{"compound": "K₃NbS₄(001)", "space_group": "No. 62", "system": "outermost layer KS, subsurface 2 S, Nb and 2 K, from the bulk band edges", "method": "HSE", "ionization potential [eV]": 6.5}
{"compound": "MgZn₃S₄", "space_group": "No. 215", "system": "hydrogen at an interstitial site (Hᵢ), in the growth limit that most favours this defect", "method": "r²SCAN with HSE06 band edges", "formation energy with Fermi level in mid gap [eV]": 1.92}
{"compound": "AgAl₃As₂Te₂", "space_group": "No. 115", "system": "silicon dopant on an aluminum site (Si_Al), Wyckoff 1d, x = 0, y = 0, z = 0.5", "method": "DD-RSH-CAM", "remark": "further charges may be stable", "transition level above valence band (+1/-1) [eV]": 1.39, "transition level below conduction band (+1/-1) [eV]": 0.34}
{"compound": "Cd₃BeS₄", "space_group": "No. 215", "system": "sulfur monovacancy (V_S)", "method": "r²SCAN with HSE06 band edges", "zero phonon line (hole capture at charge +1) [eV]": 1.54, "relaxation energy (hole capture at charge +1) [eV]": 1.27, "mean phonon energy (hole capture at charge +1) [meV]": 13, "lower bound on the Huang Rhys factor (hole capture at charge +1)": 99.6, "classical barrier to nonradiative capture (hole capture at charge +1) [eV]": 0.01}
{"compound": "orthorhombic SiAs2", "space_group": "Pbam", "system": "Ge on As's site, site 4h at 0.1 0.61 0.5", "method": "r²SCAN+rVV10 with HSE06 band edges", "transition level above valence band (0/-1) [eV]": 0.51, "transition level below conduction band (0/-1) [eV]": 0.99}
{"compound": "Ba4Zn3Al", "space_group": "Pmm2", "system": "(011) surface, ending in half a plane of Ba over 2 Ba and ZnAl and, on the other side, ending in half a plane of Ba over 2 Zn", "method": "r²SCAN", "mean surface energy [J/m²]": 0.60, "mean tensile surface stress averaged over directions [N/m]": 0.1}
{"compound": "YSi₃(101)", "space_group": "No. 139", "system": "outermost layer 2 Si, subsurface Si", "method": "r²SCAN", "work function [eV]": 4.4}
{"compound": "Ba₃AlO₄F(100)", "space_group": "No. 62", "system": "outermost layer O (out of OF), subsurface F (out of OF), 2 Ba, Al, 2 O, Ba, O, O, Ba, 2 O, Al, 2 Ba, OF, OF and 2 Ba", "method": "r²SCAN", "surface energy [J/m²]": 1.0}
{"compound": "monoclinic gadolinium molybdate", "experiment": "volume 13.74 Å³/atom (300 K, diffraction)", "method": "r²SCAN", "volume [Å³ per atom]": 14}
{"compound": "disilicon dinitride oxide", "space_group": "No. 36", "system": "nitrogen–silicon divacancy (V_N–V_Si)", "method": "r²SCAN", "remark": "v_N–v_Si(-3) can rearrange into a lower defect; v_N–v_Si(-3) may not be converged; v_N–v_Si can rearrange into a lower defect; v_N can rearrange into a lower defect; the host may rearrange around v_Si(-2); v_Si can rearrange into a lower defect", "binding energy (positive if they attract) (v_N(-1) + v_Si(-2) → v_N–v_Si(-3)) [eV]": 5.26}
{"compound": "BiSb3Te6", "space_group": "R-3m", "system": "Te on Bi's site", "method": "r²SCAN+rVV10 with HSE06 band edges", "transition level above valence band (+1/0) [eV]": 0.41, "transition level below conduction band (+1/0) [eV]": 0.12}
{"compound": "SbP₂O₆(111)", "space_group": "No. 63", "system": "outermost layer a half-occupied layer of O, subsurface PO", "method": "r²SCAN", "outer atoms move out from slab middle (O) [Å]": -1.27}